Calculated properties

Within vdW-DF2, Sn2ZrSe4Te2 [P-3m1] is found to have an E_form of -0.52 eV per atom. tetragonal Ba2SnPbO6 [P4/mmm, No. 123] was studied in HSE06, where its E_form equals -1.95 eV per atom. monoclinic Cu2ZnSnS3Se [Cc, No. 9] was studied in MACE-MPA-0 (machine-learned potential), where its E_form equals -0.39 eV per atom. Within r²SCAN, tetragonal ScAu4As2 [P4_2/mnm, No. 136] is found to have an E_form of -0.16 eV per atom. triclinic C6H14AgN4O12 [P-1, No. 2] was studied in vdW-DF-C09 (remark: doubtful: it includes the strain energy of another functional's geometry), where its E_form equals -0.85 eV per atom. Ge2SnSiP4 [I-4] was studied in PET-OMAD-S (machine-learned potential), where its E_form equals 0.11 eV per atom. rhombohedral KBiF6 [R-3, No. 148] was studied in PBEsol, where its E_form equals -2.21 eV per atom. rhombohedral MnAlO3 [R-3, No. 148] was studied in PBEsol (remark: not the ground state), where its E_form equals -2.23 eV per atom. tetragonal Ni5GeAs [P4/mmm, No. 123] was studied in PET-OMat-S (machine-learned potential), where its E_form equals -0.25 eV per atom. trigonal Al2Ga2SSe5 [P-3m1, No. 164] was studied in BEEF-vdW, where its E_form equals -0.61 eV per atom. cubic Ca2C [Fm-3m, No. 225] was studied in r²SCAN, where its E_form equals 0.19 eV per atom. Within SCAN, HfZrTi2As2 [Cmmm] (remark: doubtful: it includes the strain energy of another functional's geometry) is found to have an E_form of -1.03 eV per atom. orthorhombic Ca4NiAg3 [Pmm2, No. 25] was studied in PBEsol, where its E_form equals -0.22 eV per atom. hexagonal SiS2 [P6_3/mmc, No. 194] was studied in HSE06+D3(BJ) (remark: doubtful: it includes the strain energy of another functional's geometry), where its E_form equals -0.30 eV per atom. When SiS2 (Ibam) is measured, the formation enthalpy is -250.6 kJ/mol (298 K). trigonal Nb5Mo [P-3m1, No. 164] was studied in HSE06, where its E_form equals -0.04 eV per atom. Within LDA, trigonal Hf2WSe3Te3 [P3m1, No. 156] is found to have an E_form of -0.75 eV per atom. Within LDA, tetragonal RuRh3Al4 [P4/mmm, No. 123] is found to have an E_form of -1.05 eV per atom. monoclinic NbNi3 [P2_1/m, No. 11] was studied in MACE-MPA-0 (machine-learned potential), where its E_form equals -0.29 eV per atom. Experimentally, NbNi3 (Pmmn) has a formation enthalpy of -127.2 kJ/mol (powder, calorimetry). Within LDA, tetragonal K4Zn4As2BiSb [I4mm, No. 107] (remark: doubtful: it includes the strain energy of another functional's geometry) is found to have an E_form of -0.37 eV per atom. Within AM05, orthorhombic SrBF5 [Pmn2_1, No. 31] (remark: doubtful: it includes the strain energy of another functional's geometry) is found to have an E_form of -3.27 eV per atom. tetragonal Fe5Pt4Ni [P4/mmm, No. 123] was studied in PET-OMat-S (machine-learned potential), where its E_form equals -0.19 eV per atom. Within r²SCAN, hexagonal Ti3Cu4SiGe [P-62c, No. 190] is found to have an E_form of -0.41 eV per atom. tetragonal AgGa4AlSe8 [P-42m, No. 111] was studied in MS2, where its E_form equals -0.60 eV per atom. orthorhombic Ni3Ag3Ga2 [Pmmm, No. 47] was studied in SOGGA11, where its E_form equals -0.06 eV per atom. orthorhombic Au2Cu3NiBi2 [Amm2, No. 38] was studied in HSE06, where its E_form equals 0.09 eV per atom. hexagonal W4GaGeC2 [P-6m2, No. 187] was studied in RPA@r2SCAN, where its E_form equals 0.11 eV per atom. L12 AuCu3 [Pm-3m, No. 221] was studied in RPA@r2SCAN (remark: doubtful: it includes the strain energy of another functional's geometry), where its E_form equals -0.06 eV per atom. Experiment gives it a formation enthalpy of -29 kJ/mol (320 K). Within PBEsol, cubic Y3SiN [Pm-3m, No. 221] is found to have an E_form of -1.06 eV per atom. cubic Ni2CoSn [F-43m, No. 216] was studied in PBEsol, where its E_form equals -0.02 eV per atom. Within PBEsol, monoclinic NiWSe4 [P2/c, No. 13] is found to have an E_form of -0.23 eV per atom. Within SevenNet-0 (machine-learned potential), monoclinic BaMoW2Se3 [P2_1/m, No. 11] is found to have an E_form of -0.80 eV per atom. Within SevenNet-l3i5+D3(BJ) (machine-learned potential), monoclinic YScN2 [C2/m, No. 12] is found to have an E_form of -1.94 eV per atom.